formula & space group & case & experiment & method & remark & result \\
\hline
orthorhombic AsO2 & Pnma & - & volume 13.63 Å³/atom (diffraction) & HSE06+D3 & - & volume 13.4 Å³/atom \\
hexagonal ScRbO2 & P63/mmc & - & - & G0W0 with spin-orbit coupling & - & calculated band gap 5.97 eV \\
orthorhombic Fe3MnO5 & Cmcm & - & - & r²SCAN+U & - & energy of formation -1.69 eV/atom \\
hexagonal Zn4AuY & P-6m2 & - & - & r2SCAN meta-GGA & - & spread of the superconducting gap over the Fermi surface in r2SCAN 55 %; coherence length without defects in r2SCAN 293 nm; London penetration depth without defects in r2SCAN 50 nm; product of λ and the phonons' mean square energy 86.7 meV²; logarithmic mean energy of the phonons that couple in r2SCAN 9.4 meV \\
ZnSiSb2 & I-42d & (001) surface & - & r²SCAN+rVV10 & may be polar & surface energy 0.87 J/m2 \\
hexagonal AlInSe3 & P61 & - & - & r²SCAN+rVV10 & - & calculated Kane energy of the transition across the least direct gap 1.78 eV \\
cubic Cr4GaS8 & F-43m & - & - & r2SCAN meta-GGA & - & largest atomic moment 2.64 μB; magnetisation 0.53 T; size of the spin polarisation at Fermi level 100 %; lead of parallel spins over the best other order 15 meV per magnetic atom \\
tetragonal Nb2TaB2(310) surface & P4/mbm & - & - & r2SCAN meta-GGA & - & surface energy 3.51 J/m2 \\
monoclinic SnSe2O6 & P21/c & - & - & HSE06 hybrid DFT & - & calculated band gap 5.30 eV \\
monoclinic Hf5C4O & C2/m & - & - & r²SCAN with the coupling to phonons & - & Sommerfeld coefficient γ in r2SCAN 7.22 mJ/(mol K²) \\
orthorhombic Fe4TbSi2 & Pnnm & - & - & r2SCAN meta-GGA & 4f levels left out & calculated band gap 0.00 eV \\
trigonal Sn2TlSe3 & P-3m1 & - & - & r²SCAN+rVV10 & - & density 6.92 g/cm³; energy above competing phases 27 meV/atom; cohesive energy 3.35 eV/atom; states at Fermi level 0.55 per eV per atom \\